corundum-type Mg<sub>4</sub>Ta<sub>2</sub>O<sub>9</sub>, under biaxial strain of -1.2% in the (11-20) plane by MACE-MPA-0 (machine-learned potential) → atomic volume 11.0 Å³/atom [experimental value: unstrained Mg4Ta2O9 (P-3c1): volume = 10.82 Å³/atom (diffraction)]
cadmium chromium telluride (CdCrTe<sub>2</sub>) (space group R3m) by PET-OMat-S (machine-learned potential) → atomic volume 33.2 Å³/atom